r2SCAN meta-GGA run on K2NaAsCl6 [Fm-3m], at a pressure of 1 GPa finished: harmonic mean of the directional hole effective masses = 2.223 m0
GGA-PBEsol run on cubic perovskite rubidium zinc fluoride [Pm-3m], strained +0.75% in shear between [110] and [001] finished: min. optical phonon freq. at Γ (imag. as negative) = 115.2 cm^-1, mean high-frequency relative permittivity = 2.545, n_avg (long-wavelength limit, mean over directions) = 1.595 [measured: unstrained RbZnF3 (Pm-3m): refractive index 1.508 (powder, at 589 nm, grain immersion)]
GLLB-SC run on RuFe3C4 [R3], -2.25% biaxial strain in the (11-20) plane, other dimensions held (remark: doubtful) finished: electron effective mass m* = 1.43 m0
GGA-PBE run on RuCoIr2Si8 [P2/m] finished: density of states within about 0.4 eV of the Fermi energy = 0.405 states/eV per atom
r²SCAN+rVV10 run on zinc-blende scandium mononitride finished: aggregate shear-wave velocity VS = 3.713 km/s, θD from elastic constants = 510.6 K [measured: ScN (Fm-3m): Debye temperature 721 K]
GW (G₀W₀@PBE) run on rock-salt strontium telluride [Fm-3m], ε_biax = -1.5% in the (001) plane finished: calculated energy gap = 2.72 eV [measured: unstrained SrTe (Fm-3m): smallest direct gap 3.6 eV (optical spectroscopy)]
HSE06@PBE run on W2Se3S, 2D sheet, in-plane strain: +4.8%, biaxial (remark: doubtful) finished: E_vac − E_CBM = 3.88 eV
GGA-PBE run on ZrTi2O [Cmmm], strained +1.8% in shear between [001] and [100] finished: density of states within about 0.2 eV of the Fermi energy = 0.725 states/eV per atom, total energy per atom referenced to zero strain = 0.828 meV per atom, σ_shear = 0.916 GPa